Computed values

1T-stannic selenide / B3PW91 / calculated smallest direct gap 1.845 eV; vs expt.: smallest direct gap = 1.97 eV (CdI2 type, single crystal, 77 K, allowed direct transitions, optical absorption edge)
ScBiFe2O6 in R3, (0001)-layered antiferromagnetic order / DFT (LDA) / lattice constant a 5.295 Å / lattice constant c 13.48 Å / density 7.028 g/cm³ / mean distance to the nearest neighbour 1.974 Å
Na3AlSiSe in Ima2 / DFT-PBEsol / density 2.292 g/cm³ / mean distance to the nearest neighbour 2.729 Å / lattice constant a 6.113 Å / lattice constant b 13.67 Å / lattice constant c 7.039 Å / mean distance from the Si site to its 2 nearest neighbours 2.454 Å
WSe3 (tungsten triselenide) in P2_1/c / DFT (LDA) / mean electron mass 0.31 m_e
Ba2ZrRuO6 in P4/mmm / AM05 (remark: not the ground state) / net moment 0.0 μB/atom
H2MnO2, 2D slab, +1% in-plane biaxial strain / MACE-MPA-0 (machine-learned potential) / lowest optical phonon at the zone centre (negative if imaginary) 232.2 cm⁻¹
HfGeO4 in P-4m2 / DFT (r2SCAN) (remark: doubtful: it includes the strain energy of another functional's geometry) / energy of formation -2.6 eV/atom
ordered Ba0.5Ca0.5ZrO3 in P4/mmm / DFT (LDA) / mean electron mass 0.48 m_e
YAl3N4 in Pm-3m / hybrid DFT (HSE06) / calculated smallest direct gap 2.673 eV
SiO2 (silicon(IV) oxide) in P6_222 / DFT (r2SCAN) (remark: doubtful) / lattice constant a 5.062 Å; vs expt.: a = 4.999, c = 5.459 Å (β-quartz)
ordered PbTi0.5Hf0.5O3 in Amm2 / DFT-PBEsol (remark: doubtful) / mean electron mass 1.00 m_e
ordered Ba0.5Sr0.5HfO3 in P4/mmm, P4/mmm ordering, 33% unlike pairs / HSE06@PBE / calculated band gap 5.4 eV
AgHgClBr in P3m1 / PET-OMat-S (machine-learned potential) (remark: without LO-TO splitting) / top optical phonon 136 cm-1
1T-hafnium(IV) selenide in P-3m1 / rev-vdW-DF2 / calculated band gap 0.5 eV; vs expt.: band gap = 1.13 eV (1T octahedral layered)
ordered AlAs0.5Sb0.5 in P-4m2 / DFT-PBEsol / mean electron mass 0.13 m_e
Ni3Cu3Sn2 in Amm2, (001) plane strained biaxially by -1.5% / MACE-MPA-0 (machine-learned potential) / volume 13 Å³/atom